Tl2Ga2S2TeSe (Pm) / PET-MAD-S 1.6 (machine-learned potential) / Hill shear modulus: 14.47 GPa / E_VRH: 35.15 GPa / isotropic Poisson ratio (VRH): 0.214 / polycrystalline longitudinal sound velocity: 2.504 km s⁻¹ / transverse acoustic velocity vT in polycrystalline form: 1.510 km s⁻¹ / elastic-constant Debye temperature TD: 166.2 K
Al5P2Sb3 (Imm2) / DFT (PBEsol) / enthalpy of formation: -0.26 eV per atom
Hg2Mg2STe2Se (Amm2) / r2SCAN meta-GGA / crystal density: 5.632 g/cm3 / mean nearest-neighbour distance: 2.618 Å / cell parameter a: 4.432 Å / cell length b: 8.880 Å / unit cell dimension c: 12.23 Å / average of the 4 shortest interatomic distances from the Hg site: 2.738 Å
La2CuO2 (I4/mmm) / r2SCAN meta-GGA / calculated E_gap: 0.00 eV
strontium carbide (SrC2) (P4_2/mnm) / evGW@r²SCAN / calculated E_gap: 4.90 eV
BP (R-3m) / GFN1-xTB (tight binding) / calculated minimum direct energy gap: 2.479 eV [observed: BP (F-43m): smallest direct gap 4.25 eV (film, photo- and electroreflectance)]
SrGa3Al4 (P4/mmm) / DFT-LDA / near-Fermi-level density of states (DOS, window half-width ≈ 0.2 eV): 0.237 states/eV per atom
NaCdIrH6 (F-43m), keeping the NaMgIrH6 lattice / HSE06 hybrid DFT / calculated E_gap: 4.56 eV
Ti3Cu (Fm-3m), on the lattice of Ti3Ir / r2SCAN meta-GGA / calculated E_gap: 0.00 eV
SrMgAg5 (I-4m2), uniaxial [001] strain of +1.5% / r2SCAN meta-GGA / average strain perpendicular to the loading direction: -0.395 %
RbLiTa2O6 (Pmm2), keeping the KLiTa2O6 lattice / HSE06 hybrid DFT / calculated E_gap: 3.64 eV
Zn3MoN4 (I-42m) / PET-OMat-S (machine-learned potential) / lowest q = 0 optical phonon frequency ν_opt (minus sign if imaginary): 141.7 1/cm
Rb6Au4BrCl (I4/mmm) / r²SCAN+SOC / CBM effective mass: 0.35 m_e
Ba2N2Br (C2/c), uniaxial [100] strain of -2.4% / r2SCAN meta-GGA / near-Fermi-level density of states (DOS, window half-width ≈ 0.2 eV): 0.447 states/eV per atom / strain energy: 2.039 meV atom⁻¹ / applied uniaxial stress (σ > 0 for tension): -1.082 GPa
MgZn3Si4As8 (P1) / DFT (PBEsol) / V/N: 21.8 Å^3/atom
MnCrB2 (Amm2) / r²SCAN+SOC / magnetization M: 0.71 μB/atom